Compound & Symmetry & System & Method & Remark & Result & experimental value \\
\hline
BiSb & R3m & (11-20) surface, 4.4 Å film & LAK & - & EA 4.24 eV & - \\
WMo3S8 & Cm & sheet, 1 layer & PBE+D3(BJ) & - & formation energy from the elements -0.91 eV atom⁻¹ & - \\
SnO2 & #152 & - & PET-MAD-S 1.6 (machine-learned potential) & - & atomic volume 16.7 Å3/atom & SnO2 (P42/mnm): volume 11.91 Å³/atom (diffraction) \\
Mg3Sn(111) surface & #221 & slab thickness = 12.8 Å & WC & doubtful: it includes the strain energy of another functional's geometry & surface energy γ 0.59 J m-2 & - \\
Li2TaNbO6 & #148 & - & SevenNet-0 (machine-learned potential) & without LO-TO splitting & maximum zone-center phonon frequency (no LO-TO splitting) 859 cm^-1 & - \\
Cs2MgAsI & #9 & - & HSE03 & - & calculated electronic band gap 1.79 eV & - \\
Hf2GeSiO8 & #119 & - & GGA-PBE & - & lattice parameter a 6.674 Å; lattice parameter c 6.150 Å; density ρ 7.100 g/cm³; average nearest-neighbor distance 1.772 Å; mean interatomic distance between germanium and its 4 nearest neighbouring atoms 1.753 Å & - \\
Li2Zn & R3m & (11-20) surface, 8.5 Å film & PBE+D4 & - & work function φ 2.63 eV & - \\
CsRbAg2F6 & #97 & - & AM05 & - & mean density of states in a window of roughly ±0.4 eV centred on E_F 0.257 states/eV per atom & - \\
Ta2AgAl5 & #123 & - & GGA-PBE & - & mean density of states in a window of roughly ±0.4 eV centred on E_F 0.534 states/eV per atom & - \\
Cd3Zn5S8 & #156 & Mg substituting for Zn (site 1 of 5), site fraction 1/15 & HSE06@PBE & - & calculated widest gap in the density of states around E_F 2.394 eV; calculated energy gap between occupied and unoccupied states 2.394 eV & - \\
Mg5CdSe4S2 & Cm & - & r²SCAN & - & conduction-band effective mass 0.23 m₀ & - \\
SnGeSe4 & #10 & - & optB88-vdW & doubtful & mean density of states in a window of roughly ±0.2 eV centred on E_F 0.159 states/eV per atom & - \\
CdI2-type MgI2 & - & nanosheet, 2 layers thick & PBE+D3(BJ) & - & cleavage energy 0.22 J m-2 & - \\
zinc blende MgO(110) surface & - & slab thickness = 21.2 Å & MACE-MPA-0 (machine-learned potential) & - & surface energy γ 1.37 J m-2 & MgO (Fm-3m): mean surface energy 1 J/m² (298 K) \\
HfSnS4 & C2/m & sheet, 1 layer & GGA-PBEsol & - & ionization potential 6.54 eV & - \\